Computed values

[PBEsol] Cu2NiRh (space group Fm-3m), constrained to the RhNiZn2 lattice: D(E) averaged from about 0.2 eV below to about 0.2 eV above EF = 1.431 states/eV per atom, average band velocity magnitude at EF = 1.771 10⁵ m/s, electron spin polarization in an energy window around EF = -67.29 %, highest spin moment of any atom = 0.624 Bohr magnetons, Drude ħω_p (rms average over x, y and z) = 4.614 eV, directionally averaged resistivity–mean free path product = 7.692 10⁻¹⁶ Ω m²
[PBEsol+SOC] NiCdOS (space group P4/nmm): D(E) averaged from about 0.2 eV below to about 0.2 eV above EF = 0.506 states/eV per atom
[r2SCAN+rVV10] Y4C2SbP (space group P-6m2), on the lattice of Sc4C2SbP: D(E) averaged from about 0.2 eV below to about 0.2 eV above EF = 0.301 states/eV per atom
[WC] InZn2Ca2 (space group Immm): D(E) averaged from about 0.2 eV below to about 0.2 eV above EF = 0.503 states/eV per atom
[MS-PBEl] Ni2TaSi2 (space group I4/mmm): D(E) averaged from about 0.2 eV below to about 0.2 eV above EF = 0.473 states/eV per atom
[HSE06] ScZr3N4 (space group Cmmm): D(E) averaged from about 0.2 eV below to about 0.2 eV above EF = 0.216 states/eV per atom
[HSE06] MoRh (space group P2/m): D(E) averaged from about 0.2 eV below to about 0.2 eV above EF = 0.577 states/eV per atom
[HSE06] In2NaKSi2 (space group P4mm): D(E) averaged from about 0.2 eV below to about 0.2 eV above EF = 0.125 states/eV per atom
[LDA (VWN)] MnSeF (space group P3m1): D(E) averaged from about 0.2 eV below to about 0.2 eV above EF = 0.373 states/eV per atom, average band velocity magnitude at EF = 2.906 10⁵ m/s, electron spin polarization in an energy window around EF = 91.38 %, highest spin moment of any atom = 3.736 Bohr magnetons
[LDA] BiRh2Fe2Ba2As3 (space group C2): D(E) averaged from about 0.2 eV below to about 0.2 eV above EF = 0.627 states/eV per atom
[optB88-vdW] Si7C (space group P-4m2), +1% (001) biaxial strain, out-of-plane dimension fixed: D(E) averaged from about 0.2 eV below to about 0.2 eV above EF = 0.026 states/eV per atom, strain energy Es = 2.506 meV per atom, ⟨σ∥⟩ (tension positive) = 2.147 GPa
[HSE12] CuRu4Nb3 (space group I4/mmm): D(E) averaged from about 0.2 eV below to about 0.2 eV above EF = 0.145 states/eV per atom
[BEEF-vdW] Ga2LuGe2 (space group I4/mmm), constrained to the LaGa2Ge2 lattice: D(E) averaged from about 0.2 eV below to about 0.2 eV above EF = 0.407 states/eV per atom
[SCAN] Ag (space group Fm-3m), uniaxially strained by +1.6% along [111], zero transverse strain: D(E) averaged from about 0.2 eV below to about 0.2 eV above EF = 0.257 states/eV per atom, average band velocity magnitude at EF = 14.69 10⁵ m/s, Drude ħω_p (rms average over x, y and z) = 9.304 eV, bare in-plane plasma frequency ωp,ab = 9.322 eV, Drude ħω_p (c-axis component) = 9.269 eV, directionally averaged resistivity–mean free path product = 8.511 10⁻¹⁶ Ω m²; vs expt.: unstrained Ag (Fm-3m): plasma energy 9.2 eV (Drude fit with constant interband permittivity), plasma energy 8.9 eV (Drude fit to optical data), plasma energy 9.02 eV (Drude fit to optical data)
[MS2] B2 CoAl (space group Pm-3m): D(E) averaged from about 0.2 eV below to about 0.2 eV above EF = 0.381 states/eV per atom, average band velocity magnitude at EF = 2.749 10⁵ m/s
[HSE06] AgSb3 (space group R-3m): D(E) averaged from about 0.2 eV below to about 0.2 eV above EF = 0.446 states/eV per atom, average band velocity magnitude at EF = 11.10 10⁵ m/s
[HSE06] GaScBa (space group P4/nmm): D(E) averaged from about 0.2 eV below to about 0.2 eV above EF = 0.251 states/eV per atom, Hill shear modulus = 21.17 GPa, E_VRH = 52.69 GPa, C11 = 77.17 GPa, C12 = 5.03 GPa, C13 = 23.46 GPa
[HSE06] Pd3Ta (space group P6_3/mmc): D(E) averaged from about 0.2 eV below to about 0.2 eV above EF = 0.392 states/eV per atom
[r2SCAN] SnHf2N (space group R3m): D(E) averaged from about 0.2 eV below to about 0.2 eV above EF = 0.345 states/eV per atom, average band velocity magnitude at EF = 6.891 10⁵ m/s, Drude ħω_p (rms average over x, y and z) = 5.309 eV, bare in-plane plasma frequency ωp,ab = 6.084 eV, Drude ħω_p (c-axis component) = 3.245 eV, directionally averaged resistivity–mean free path product = 13.12 10⁻¹⁶ Ω m²
[r2SCAN] corundum-type Ti2O3 (space group R-3c): D(E) averaged from about 0.2 eV below to about 0.2 eV above EF = 0.439 states/eV per atom
[mBEEF] VTe2 (space group R3m), constrained to the TaTe2 lattice: D(E) averaged from about 0.2 eV below to about 0.2 eV above EF = 0.248 states/eV per atom, average band velocity magnitude at EF = 1.826 10⁵ m/s, electron spin polarization in an energy window around EF = 85.61 %, highest spin moment of any atom = 1.468 Bohr magnetons
[LDA (VWN)] ZnMo2Ti3 (space group Cmmm): D(E) averaged from about 0.2 eV below to about 0.2 eV above EF = 0.918 states/eV per atom
[PBEsol+U] Hg4SeTe3 (space group R-3m) (remark: doubtful): D(E) averaged from about 0.2 eV below to about 0.2 eV above EF = 0.520 states/eV per atom
[HISS] NiAs-type TiS: D(E) averaged from about 0.2 eV below to about 0.2 eV above EF = 0.336 states/eV per atom, average band velocity magnitude at EF = 3.278 10⁵ m/s